Calculated properties

zinc-blende CdSe (space group F-43m)
functional: GGA-PBE
bulk elastic modulus: 45 GPa
experiment: CdSe (P63mc): bulk modulus 53 GPa

NbV (space group Pm-3m)
functional: GGA-PBEsol
DOS within ~0.4 eV of EF: 1.544 states/eV per atom
GH: 19.38 GPa
VRH Young's modulus: 56.19 GPa
maximum zone-centre vibrational frequency of the computational cell: 246.8 cm^-1
enthalpy of mixing ΔH_mix with respect to pure Im-3m vanadium and Im-3m niobium: 57.93 meV/atom
polycrystalline Poisson's ratio ν (Hill average): 0.450
experiment: NbV (alloy, Im-3m): shear modulus 39.7 GPa (Hill average of constants from in-situ neutron diffraction), Young's modulus 109.7 GPa (Hill average of constants from in-situ neutron diffraction), Poisson's ratio 0.381 (Hill average of constants from in-situ neutron diffraction)